Calculated properties

Zr2Fe3Si (P63/mmc, #194) by r2SCAN => atomic volume 15 Å³/atom
HfRuSi (Ima2) by r2SCAN => shear modulus 121 GPa, elastic modulus 305 GPa
Lu2Ni21B6 (Fm-3m, #225), (110) facet, spin-restricted by RPBE => surface energy γ 2.0 J m⁻²
antiperovskite Ca3SnO by HSE06 => calculated min. direct gap 0.37 eV
InGaS3 (Cmc21, #36) by HSE06+D3 => atomic volume 22 Å³/atom
Sc3CoSb2 (Pnma, #62) by r2SCAN => shear modulus 41 GPa, elastic modulus 104 GPa
Ge2Ta2O7 (Cmc21, #36) by HSE06 => magnetic moment per atom 0.0 μ_B/atom
Mn2Al13 (P-1, #2), (1-10) facet by r2SCAN => work function Φ 4.3 eV
KZn4As2P (P4/mmm, #123) by r2SCAN => magnetic moment per atom 0.0 μ_B/atom
Ho6WO12 (R-3, #148) by r2SCAN => mass density 9.03 g/cm3, formation energy ΔE_cp relative to the most competing phases -15 meV/atom
Cu2CdGeSeS3 (Cm, #8), (010) facet by r2SCAN => surface energy γ 0.6 J m⁻²
NaTaO3 (Pnma, #62), (021) facet by r2SCAN (remark: perhaps lowered by a distortion) => surface energy γ 0.5 J m⁻²
Cu2InBSe4 (I-42m, #121) by HSE06 => calculated min. direct gap 0.81 eV, calculated SOC-corrected band gap 0.73 eV
LaMg4Sn2 (P42/mnm, #136), (221) facet by r2SCAN (remark: on (221), next to La) => dissociation barrier of adsorbed CH4 (r2SCAN) 1.18 eV, r2SCAN E_act for surface dissociation of CH4 (gas-phase initial state) 0.903 eV, energy of the CH4 dissociation transition state with the r2SCAN functional 0.90 eV
AgAl3As2Te2 (P-4m2, #115) by HSE06+D3 => ΔE_f -0.4 eV atom⁻¹
Mn2Ni (I4/mmm, #139) by r²SCAN+rVV10 => largest site-resolved magnetic moment 3.69 μB, saturation magnetisation μ_0M_s 0.00 T, absolute spin polarisation at the Fermi level 0.00 %, energy gain of the FM state over the most stable alternative spin configuration -141 meV per magnetic atom
InTe2 (Cmcm, #63) by r²SCAN+rVV10 => ΔE_f -0.3 eV atom⁻¹
Cu2HgSiTe3Se (Cm, #8), (110) facet by r2SCAN => surface energy γ 0.3 J m⁻²
beta-SiB3 by r2SCAN => mass density 2.47 g/cm3, formation energy ΔE_cp relative to the most competing phases -43 meV/atom, E_coh per atom 5.85 eV atom⁻¹ [measured: density 2.52 g/cm³ (orthorhombic)]
LiNbO3-type LiTaO3 by HSE06 => calculated min. direct gap 5.46 eV [measured: smallest direct gap 4.9 eV (298 K)]
YCu6Al6 (Immm), (013) surface by r2SCAN => surface energy γ 1.7 J m⁻²
VFe2Be (Fm-3m, #225) by r2SCAN => mass density 6.99 g/cm3, formation energy ΔE_cp relative to the most competing phases 131 meV/atom, E_coh per atom 4.49 eV atom⁻¹, density of states at the Fermi level 0.71 per eV per atom
cubic BaSnO3 by QSGW with the vertex => vertex-corrected QSGW band gap 3.74 eV, E_g^dir (QSGW + vertex) 4.14 eV [measured: band gap 2.95 eV (cubic perovskite, single crystal, optical transmission), smallest direct gap 3.5 eV (cubic perovskite, approximate)]
WCo23Rh24As24 (Pm) by r2SCAN (remark: the magnetic order is undecided) => largest site-resolved magnetic moment 1.22 μB, saturation magnetisation μ_0M_s 0.17 T, absolute spin polarisation at the Fermi level 35 %, energy gain of the FM state over the most stable alternative spin configuration -1 meV per magnetic atom